- silver tantalate (R-3c, No. 167): HSE06 hybrid DFT volume 12.2 Å³/atom; vs observed: AgTaO3 (R3c): volume = 12.10 Å³/atom (diffraction)
- LaOPZn (R-3m, No. 166), -1.5% uniaxial deformation along [11-20]: HSE06 hybrid DFT volume 18.4 Å³/atom
- ordered Ga0.2Al0.8Sb (I-4, No. 82): r2SCAN meta-GGA volume 29.3 Å³/atom
- Si7Sn5 (Cm, No. 8), 3 GPa: GGA-PBEsol volume 25.8 Å³/atom
- BiO2Y2 (I4/mmm, No. 139), +4.5% uniaxial deformation along [100]: PET-OMat-S (machine-learned potential) volume 21.1 Å³/atom
- SrLa2Au (P4mm): r2SCAN meta-GGA volume 34.5 Å³/atom
- AsBi3La6Sb2 (C2, No. 5): r2SCAN meta-GGA volume 35.2 Å³/atom
- LiLuS2 (I41/amd): DFT-LDA volume 18.2 Å³/atom
- ordered HgS0.2Se0.8 (I4/mmm, No. 139): SevenNet-l3i5 (machine-learned potential) volume 24.1 Å³/atom
- orthorhombic copper germanate, biaxially strained by -0.5% in the (001) plane: rVV10 (remark: not the ground state) volume 12.3 Å³/atom; vs observed: unstrained CuGeO3 (Pmma): volume = 11.98 Å³/atom (diffraction)
- TiW (Fd-3m, No. 227): DFT-LDA volume 15.3 Å³/atom
- Al2AsNi3 (R-3m, No. 166): MACE-MPA-0 (machine-learned potential) volume 13.1 Å³/atom
- B4CuFe3Pr2 (C222, No. 21): GGA-PBEsol volume 12.2 Å³/atom
- KCdSbBr6 (P312): PET-OMAD-S (machine-learned potential) volume 35.1 Å³/atom
- Cd2HgMgTe4 (P-42m, No. 111), 3 GPa: SG4 volume 31.9 Å³/atom
- MgBeSi2P4 (I-4): r2SCAN meta-GGA volume 18.8 Å³/atom